Computed values

As measured, Pd (Fm-3m) has a volume of 14.75 Å³/atom (diffraction).
Task: estimate the AM05 result for Pd (space group Fm-3m).
Answer: volume 14.4 Å^3/atom

Task: estimate the PET-MAD-S 1.6+D3(BJ) (machine-learned potential) result for indium gallium arsenide (InGaAs2) (space group Cm) (ordering with Cm symmetry, 61% of pairs unlike).
Answer: volume 25.1 Å^3/atom

Q: What does r2SCAN+rVV10 give for RhCu intermetallic (space group P-6m2)?
A: The volume is 12.8 Å^3/atom.

Task: estimate the r2SCAN result for In2Ga2NSb3 (space group R3m).
Answer: volume 27.6 Å^3/atom

Q: What does AM05 give for Sn4CuAu3 intermetallic (space group P-3m1) (+2% isotropic strain within the (0001) plane)?
A: The volume is 22.3 Å^3/atom.

Experimentally, Cu12As4S13 (I-43m) has a volume of 18.24 Å³/atom (diffraction).
Q: What does PBEsol give for tennantite (Cu12As4S13)?
A: The volume is 17.5 Å^3/atom.

Q: What does PW91 give for stannite-type Cu2ZnGeTe4?
A: The volume is 27.9 Å^3/atom.

Task: estimate the PBEsol result for titanium silicide (TiSi) (space group Cmmm) (+1.5% isotropic strain within the (001) plane).
Answer: volume 14.4 Å^3/atom

Q: What does PBE give for lithium gold fluoride (Li3AuF4) (space group I4/mmm)?
A: The volume is 11.8 Å^3/atom.

In experiments on Sb (P63/mmc), the volume is 25.11 Å³/atom (diffraction).
Q: What does PBE+D3(BJ) give for Sb (space group P6_3/mmc)?
A: The volume is 25.8 Å^3/atom.

Task: estimate the PBEsol result for MgHg2S2Se (space group P3m1).
Answer: volume 25.7 Å^3/atom

Q: What does PBEsol give for HfWO5 (space group Cm)?
A: The volume is 14.1 Å^3/atom.

Task: estimate the PBE+D4 result for GaBNSb (space group P3m1).
Answer: volume 15.2 Å^3/atom

Task: estimate the PET-OMat-S (machine-learned potential) result for CaCdSn intermetallic (space group P-62m).
Answer: volume 27.3 Å^3/atom

As measured, CoSe (P63/mmc) at ambient pressure has a volume of 15.12 Å³/atom (diffraction).
Task: estimate the vdW-DF-C09 result for cobalt selenide (CoSe) (space group P6_3/mmc) (at 2 gigapascals).
Answer: volume 14.4 Å^3/atom

Task: estimate the PBEsol result for gallium aluminum phosphide (Ga2AlP3) (space group Cmc2_1) (ordering with Cmc21 symmetry, 44% of pairs unlike).
Answer: volume 20.2 Å^3/atom

Task: estimate the LDA result for In2PI (space group P-6m2).
Answer: volume 35.4 Å^3/atom

Q: What does PET-OMAD-S (machine-learned potential) give for GeZr4O10 (space group I4/mmm) (at 16 gigapascals)?
A: The volume is 9.9 Å^3/atom.

In experiments on CdTe (F-43m), the volume is 34.01 Å³/atom (diffraction).
Task: estimate the Stillinger-Weber (force field) result for wurtzite CdTe (space group P6_3mc).
Answer: volume 34.0 Å^3/atom

Task: estimate the MACE-MPA-0 (machine-learned potential) result for titanium iridium oxide (TiIrO4) (space group Cmmm) (+1% [001] uniaxial strain).
Answer: volume 11.1 Å^3/atom

Q: What does PW91 give for Ga2ScB3As6 (space group P3m1)?
A: The volume is 19.3 Å^3/atom.

Task: estimate the PBEsol result for SnSi7C8 (space group Cm) (at 3 gigapascals).
Answer: volume 10.9 Å^3/atom

Task: estimate the PET-MAD-S 1.6 (machine-learned potential) result for zirconium sulfide (ZrS2) (space group I4_1/amd).
Answer: volume 24.0 Å^3/atom

Task: estimate the MACE-MPA-0 (machine-learned potential) result for tin strontium titanium oxide (SnSrTi2O6) (space group Amm2).
Answer: volume 14.1 Å^3/atom